First-principles data

Compound; Space group; System; Method; Remark; Result; observed
trigonal ordered Sn0.375Si0.125Ge0.5; P3m1, #156; -; PBE; -; density of states within about 0.4 eV of the Fermi level 0.090 states/eV per atom; -
EuO; -; (110) film, about 9 Å thick, with Gd for the outermost Eu; PBEsol; -; work function 3.1 eV; -
1T-SnSSe; -; ultrathin sheet, 2 layers; HSE06@PBE; -; calculated band gap 1.5 eV; SnSSe (alloy, P-3m1): band gap 1.59 eV (nanostructure, diffuse reflectance)
trigonal HfNbAlC; P-3m1, #164; N dopant on a C site (next to 6 Hf), 1 in 8; PBEsol; -; substitution energy -2.1 eV; -
rhombohedral ordered Ga1.5Al0.5O3; R3, #146; neutral missing Al atom, 40-atom cell, from the pure elements; PW91; doubtful: it includes the strain energy of another functional's geometry; defect formation energy 12.3 eV; -
cubic SrF2; Fm-3m; (111) surface, 10.2 Å film; HSE06@PBE; -; electron affinity 1.2 eV; -
4H-ZnS; -; In dopant on a Zn site (site 2 of 2), 25% In; RPBE; doubtful: the moment doesn't fit the electron count, so bands are partly filled on this k-mesh; "net spin moment of the cell 0.714 μB; largest spin moment on one atom 0.263 μB"; -
monoclinic Nb2O5; Cm, #8; -; HSE06@PBE; -; calculated band gap 4.5 eV; Nb2O5 (phase not stated): band gap 3.4 eV (approximate)